First-principles data

formula & space group & method & remark & result & expt. \\
\hline
CH$_2$ClI & Pna2$_1$ & r2SCAN+rVV10 & - & volume 19.3 Å³ per atom & volume = 20.71 Å³/atom (180 K, diffraction) \\
TbEr(PO₄)₂ & I4̄m2, no. 119 & HSE06 & 4f levels left out & theoretical least direct gap 8.02 eV & - \\
C$_{10}$H$_{10}$Cl$_4$CuN$_2$S & P$\bar{1}$ & r2SCAN+rVV10 & - & mean Bader basin volume (N) 13.2 Å³; mean Bader basin volume (H) 5.0 Å³; mean Bader basin volume (Cu) 12.9 Å³; mean Bader basin volume (C) 10.2 Å³; mean Bader basin volume (S) 25.0 Å³; mean Bader basin volume (Cl) 31.2 Å³ & - \\
Fe$_3$Mn$_2$O$_{24}$P$_6$V & R3 & r2SCAN+U & - & magnetic moment 0.14 μB per atom & - \\
Mg$_3$NiY & P2$_1$/m & r2SCAN & - & resistivity times mean free path along worst axis 28.8 ×10⁻¹⁶ Ω m² & - \\
BaGe$_2$PdSn & I4mm & r2SCAN & - & quadrupole coupling size (Pd) 10.3 MHz; highest NQR line (Pd) 3.10 MHz; field gradient Vzz (Sn) -6.66 ×10²¹ V/m²; field gradient's asymmetry (Sn) 0.00; field gradient Vzz (Ge) 9.68 ×10²¹ V/m²; field gradient's asymmetry (Ge) 0.32 & - \\
Ca$_{11}$InP$_9$ & Iba2 & r2SCAN & - & volume 23.2 Å³ per atom & - \\
Mn$_2$O$_6$Zn & P$\bar{3}$1m & HSE06 & - & theoretical gap of one spin 4.34 eV & - \\
Li3MnV(PO4)3 & P-1 & r2SCAN+U & - & mean Bader basin volume (Li) 3.2 Å³; mean Bader basin volume (Mn) 9.9 Å³; mean Bader basin volume (V) 6.9 Å³; mean Bader basin volume (P) 2.8 Å³; mean Bader basin volume (O) 15.5 Å³ & - \\
InScY$_2$ & P4/mmm & r2SCAN & - & mean Bader charge (Y) 0.94 e; mean Bader charge (Sc) 0.46 e; mean Bader charge (In) -2.33 e & - \\
F$_6$Fr$_3$Mn & I4/mmm & r2SCAN+U & - & electron effective mass 3.20 electron masses & - \\
K2UBr6 & P-31m & r2SCAN+rVV10 & - & formation energy -1.77 eV per atom & - \\
D019 Fe3Sn & P63/mmc & r2SCAN & - & mean Bader basin volume (Fe) 12.5 Å³; mean Bader basin volume (Sn) 19.3 Å³ & - \\
FeNp & Fd$\bar{3}$m & r2SCAN & - & plasma frequency 2.50 eV; rms Fermi velocity 2.23 ×10⁵ m/s; resistivity times mean free path 18.9 ×10⁻¹⁶ Ω m²; spin polarisation of current 53 % & - \\
Cl$_5$O$_6$Si$_2$Tb$_3$ & C2/m & r2SCAN & - & shear modulus 30.1 GPa; Young's modulus 77.2 GPa; Poisson ratio 0.28; density 4.27 g/cm³; hydrostatic bulk modulus 57.0 GPa; universal anisotropy index 1.4 & - \\
La$_2$MgRh$_3$Sn$_4$ & P$\bar{4}$m2 & r2SCAN & - & mean Bader basin volume (La) 23.4 Å³; mean Bader basin volume (Mg) 6.7 Å³; mean Bader basin volume (Rh) 24.2 Å³; mean Bader basin volume (Sn) 25.3 Å³ & - \\